With revTPSS, we obtain for Co2 Ni2 Pd1 Si10 [Imm2] a density of electronic states g(E) within roughly 0.4 eV on either side of the Fermi level of 0.192 states/eV per atom.
Calculations on indium-site mercury in B1 In1 Ir3 [R-3m] (1 in 7) with r²SCAN yield a density of electronic states g(E) within roughly 0.4 eV on either side of the Fermi level of 0.392 states/eV per atom.
Calculations on Fe1 Pt2 [P6$_{3}$/mmc] with SevenNet-l3i5 (machine-learned potential) yield a cell volume per atom of 14 A^3/atom.
Calculations on Hf1 Pd1 Sb1 [P-62m] with LAK yield a density of electronic states g(E) within roughly 0.4 eV on either side of the Fermi level of 0.590 states/eV per atom.
With r²SCAN, we obtain for Cd1 Pb3 Se1 Te3 [Amm2] (remark: doubtful: the gap is so narrow that the bands may be inverted) an effective mass of electrons of 0.20 m_e.
Calculations on orthorhombic silver aluminum oxide with TASK yield a theoretical largest spacing between adjacent energy levels near the Fermi level of 2.008 eV and a theoretical highest occupied to lowest unoccupied eigenvalue gap of 2.008 eV. Experiment gives it a band gap of 2.95 eV (powder).
Calculations on a neutral hafnium-site vacancy (site 3 of 3) in C2 Hf5 N4 Ti1 [P-3m1] (36-atom cell) with r²SCAN yield a density of electronic states g(E) within roughly 0.4 eV on either side of the Fermi level of 0.230 states/eV per atom.
Calculations on L10 AuCu [P4/mmm] with r²SCAN yield a density of electronic states g(E) within roughly 0.4 eV on either side of the Fermi level of 0.264 states/eV per atom.
Calculations on C1 O5 Ti4 [C2/m] with OFR2 yield a density of electronic states g(E) within roughly 0.2 eV on either side of the Fermi level of 0.398 states/eV per atom.
With optB86b-vdW, we obtain for zirconium-site ruthenium (site 1 of 4) in Te6 Zr5 [P-3m1] (1 in 15) (remark: doubtful: it includes the strain energy of another functional's geometry) a substitution energy of 3.5 eV.
With PBEsol, we obtain for a neutral tellurium-site vacancy (site 1 of 2) in Hg1 Pb5 Te6 [C2/m] (36-atom cell) (remark: doubtful: the cell's symmetry or starting geometry may have kept it from a lower structure) an average outward displacement of the defect's nearest neighbors of -0.228 angstrom and a max. displacement of host atoms of 1.697 angstrom.
Calculations on the Hg2 S4 Se1 Zn3 (100) surface [I-4m2] (5.9 Å film) with LDA yield an ionisation energy of 5.8 eV.